ScB2C2 (space group Pbam) | DFT-r2SCAN | compression modulus 200 GPa
orthorhombic TlLa₂CuSe₄ (space group Cmcm) | DFT-r2SCAN | average volume per atom 29 Å³/atom
K3Fe2O8 (space group R-3m) | DFT-r2SCAN | average volume per atom 15 Å³/atom
beta-CdIn₂Se₄ (space group I4̄) | DFT-r2SCAN | density 5.31 g/cm³ | decomposition energy ΔE_d (compound minus competing phases) -27 meV per atom | cohesive energy per atom 3.02 eV atom⁻¹ [expt.: density 5.54 g/cm³ (β)]
K2P2S6 (space group Immm), gap: HSE06, wavelength: 589, thickness: 500 | r²SCAN+rVV10 with independent particles and HSE06's gap, where absorption reaches 1 per μm | photon energy at α = 1 × 10⁴ cm⁻¹ 2.91 eV
SrCaSi (space group Pnma) | r²SCAN+rVV10 | average volume per atom 30 Å³/atom [expt.: volume 30.63 Å³/atom (diffraction)]
orthorhombic ScMgNi₂Al₄ (space group Amm2) | DFT-r2SCAN | average volume per atom 16 Å³/atom
orthorhombic CrI₂ (space group Pbcn) | r²SCAN+rVV10 | density 5.43 g/cm³ | decomposition energy ΔE_d (compound minus competing phases) 55 meV per atom | cohesive energy per atom 2.76 eV atom⁻¹ | density of states at the Fermi level 0.29 per eV per atom [expt.: CrI2 (phase not stated): density 5.1 g/cm³ (298 K), cohesive energy 2.65 eV per atom (heats of formation)]
orthorhombic Li₂MgGeO₄ (space group Pmn2₁) | DFT-PBE | density 3.25 g/cm³ | decomposition energy ΔE_d (compound minus competing phases) -25 meV per atom | cohesive energy per atom 4.79 eV atom⁻¹
tetragonal SrAg₂O₄ (space group I4₁/a) | DFT-HSE06 | computed minimum direct energy gap 2.58 eV
tetragonal AcCuSn (space group I4₁md) | DFT-r2SCAN | compression modulus 66 GPa
(AsClF2)(AsCl2F) (space group P1) | DFT-r2SCAN | enthalpy of formation -1.5 eV atom⁻¹
hexagonal MnPO₃F (space group P6₃mc), compare: mixture | PBEsol against the same mixture | formation energy with respect to competing phases (PBEsol) 11 meV per atom
monoclinic TlFe₄S₅ (space group C2/m) | DFT-r2SCAN | average volume per atom 24 Å³/atom
orthorhombic NaO₂ (space group Pnnm) | DFT-r2SCAN | average volume per atom 13 Å³/atom [expt.: volume 13.53 Å³/atom (diffraction)]
orthorhombic Li₃CaF₅ (space group Cmcm) | DFT-HSE06 | computed minimum direct energy gap 9.44 eV
orthorhombic Li₂CaCo₂N₂ (space group Cmmm) | DFT-r2SCAN | enthalpy of formation -0.5 eV atom⁻¹
rhombohedral Ba₂CrRuO₆ (space group R3̄m) | DFT-r2SCAN | density 6.57 g/cm³ | decomposition energy ΔE_d (compound minus competing phases) 12 meV per atom | cohesive energy per atom 5.49 eV atom⁻¹
triclinic Cs₄Pb₃P₄S₁₅ (space group P1) | DFT-r2SCAN | density 3.69 g/cm³ | cohesive energy per atom 3.46 eV atom⁻¹
tetragonal KCuNiF₆ (space group P4/nmm) | r²SCAN+U | net magnetic moment μ 0.0 Bohr magnetons per atom
monoclinic Rb₅AuSn₄ (space group Cc) | DFT-r2SCAN | enthalpy of formation -0.3 eV atom⁻¹
orthorhombic BaAl₂Si₂ (space group Pnma) | DFT-r2SCAN | enthalpy of formation -0.4 eV atom⁻¹
rhombohedral V₂CN (space group R3̄m), treated as non-magnetic | DFT-r2SCAN | shear elastic modulus 194 GPa | tensile modulus 484 GPa
half-Heusler GdPtSb | DFT-r2SCAN | compression modulus 104 GPa